Simulation summary

Calculations on VTiO₄ (P-42₁m) with MACE-MPA-0 (machine-learned potential) (remark: without LO-TO splitting) yield a highest zone-center phonon of 717 cm⁻¹. With r2SCAN, we obtain for ZnMgO₂ (P3m1) ((10-10) plane strained biaxially by -3%, remaining dimensions unchanged) (remark: without LO-TO splitting) a highest zone-center phonon of 713 cm⁻¹. Experiment gives unstrained CdTe (F-43m) a highest zone-centre phonon of 141 cm⁻¹ (Raman scattering). Calculations on sphalerite-type CdTe (uniaxial [001] strain of +2.4%) with PBE+D3(BJ) (remark: without LO-TO splitting) yield a highest zone-center phonon of 142 cm⁻¹. Experiment gives TlBr (Pm-3m) a zone-centre TO phonon of 43 cm⁻¹ (infrared reflectivity oscillator fit). With r2SCAN, we obtain for CsCl-type TlBr (Pm-3m) (remark: without LO-TO splitting) a highest zone-center phonon of 33 cm⁻¹. With LDA, we obtain for KCsO (F-43m) ((111) plane strained biaxially by +1.6%, remaining dimensions unchanged) (remark: without LO-TO splitting) a highest zone-center phonon of 184 cm⁻¹. Calculations on WIrS (Pmn2₁) with PET-MAD-S 1.6 (machine-learned potential) (remark: doubtful: it relaxed to a cell whose proportions differ from the given one's by over 8%; without LO-TO splitting) yield a highest zone-center phonon of 407 cm⁻¹. Calculations on RbN₂ (I4/mmm) ((100) plane strained biaxially by +1.5%, remaining dimensions unchanged) with r2SCAN (remark: without LO-TO splitting) yield a highest zone-center phonon of 1995 cm⁻¹. With r2SCAN, we obtain for WO₃ (Pm-3m) (remark: without LO-TO splitting) a highest zone-center phonon of 588 cm⁻¹. With PBEsol, we obtain for SnRbCsI₆ (F-43m) (remark: without LO-TO splitting) a highest zone-center phonon of 159 cm⁻¹. Calculations on PdNi5 (P-6m2) with SevenNet-l3i5 (machine-learned potential) (remark: without LO-TO splitting) yield a highest zone-center phonon of 306 cm⁻¹. Calculations on Ga₂Te₅ (I4/m) with r²SCAN+D4 (remark: without LO-TO splitting) yield a highest zone-center phonon of 236 cm⁻¹. Calculations on Cu₂AgCo₅ (Pm) with MACE-MPA-0 (machine-learned potential) (remark: without LO-TO splitting) yield a highest zone-center phonon of 260 cm⁻¹. Calculations on Cd₂CaSrO₄ (P4/mmm) with SevenNet-0 (machine-learned potential) (remark: without LO-TO splitting) yield a highest zone-center phonon of 543 cm⁻¹. With vdW-DF-cx, we obtain for CuLi₂As (Fm-3m) (remark: without LO-TO splitting) a highest zone-center phonon of 401 cm⁻¹. Calculations on marcasite-type RuSb₂ (-2.4% equibiaxial strain in (001)) with vdW-DF-C09 (remark: without LO-TO splitting) yield a highest zone-center phonon of 276 cm⁻¹. With SevenNet-l3i5 (machine-learned potential), we obtain for AlGa₃Sc₂N₆ (P2/m) (remark: without LO-TO splitting) a highest zone-center phonon of 695 cm⁻¹. Calculations on Zr₂BiNaO₆ (P4/mmm) with SevenNet-l3i5 (machine-learned potential) (remark: without LO-TO splitting) yield a highest zone-center phonon of 747 cm⁻¹. With PBE, we obtain for TiSi (Cmmm) (-3.6% strain along [001], no Poisson relaxation) (remark: without LO-TO splitting) a highest zone-center phonon of 390 cm⁻¹. With PET-OMat-S (machine-learned potential), we obtain for Lu2SbBi (R-3m) (remark: without LO-TO splitting) a highest zone-center phonon of 126 cm⁻¹. Calculations on a nanosheet of AlN (biaxial strain ε∥ = -0.8%) with rev-vdW-DF2 (remark: without LO-TO splitting) yield a highest zone-center phonon of 895 cm⁻¹. With MACE-MPA-0+D3(BJ) (machine-learned potential), we obtain for Mg₂GeSiO₆ (R3) (remark: without LO-TO splitting) a highest zone-center phonon of 731 cm⁻¹. Calculations on CaHgZn2S4 (P3m1) with PBE (remark: without LO-TO splitting) yield a highest zone-center phonon of 345 cm⁻¹. With CHGNet 0.3.0 (machine-learned potential), we obtain for InCa₃ (Fm-3m) ((111) plane strained biaxially by +1.5%, remaining dimensions unchanged) (remark: without LO-TO splitting) a highest zone-center phonon of 158 cm⁻¹. As measured, AlSb (F-43m) has a highest zone-centre phonon of 319 cm⁻¹ (infrared reststrahlen reflectivity). Calculations on wurtzite AlSb (P6₃mc) with PBE (remark: without LO-TO splitting) yield a highest zone-center phonon of 312 cm⁻¹.